[DFT-PBEsol] indium gallium nitride InGa2N3 (Cmc2_1), (100) face, 5.0 Å thick: EA = 4.8 eV
[HSE06@PBE] BiSbSeTe2 (C2/m), nanosheet, N = 3 layers: IP = 4.9 eV
[DFT-PBEsol] θ-TaN (P-6m2): volume = 11 A^3/atom [lab value: volume = 10.78 Å³/atom (diffraction)]
[PBE+D3(BJ)] WMo3S5Se3 (Cm), Sb substituting for Mo (site 1 of 3), 1 in 6: a-axis lattice constant = 25.11 Å, lattice constant b = 3.274 Å, c = 5.670 Å, mean distance between the dopant and its 6 nearest neighbours = 2.606 Å, volume change per atom = 3.826 %
[DFT-PBE] barium silver tin selenide BaAg2SnSe4 (I222), (010) face, 11.6 Å thick: specific surface energy = 0.2 J m⁻²
[DFT-PBE] calcium vanadium oxide CaV2O6 (C2/m), (110) face, 13.8 Å thick: avg. NN distance rNN = 1.770 Å, slab thickness between the outermost nuclei = 12.92 Å, minimum nearest-neighbour distance = 1.636 Å
[DFT (LDA)] GaAl7 (Cmmm), neutral Al vacancy (next to 11 Al and 1 Ga), 32-atom cell: DOS within ~0.4 eV of EF = 0.409 states/eV per atom
[r2SCAN+D3(BJ)-ATM] ScInSi2O7 (C2), gallium replacing silicon, 1-in-6 replacement: net spin magnetic moment per cell = 1 μB, largest local magnetic moment (spin contribution) = 0.329 μB
[DFT (LDA)] intermetallic RuCuAl4 (I422), (100) face, 6.0 Å thick: DOS within ~0.2 eV of EF = 0.681 states/eV per atom
[DFT-PBEsol] B1 CdSe, (110) face, 6.0 Å thick: specific surface energy = 0.7 J m⁻²
[DFT-PBEsol] GeSn2Si3N8 (Pm) (remark: doubtful): ΔEf = -0.5 eV per atom
[DFT-r2SCAN] Pb4S2SeTe (R3m), (11-20) surface, 4.4 Å film: IP = 5.0 eV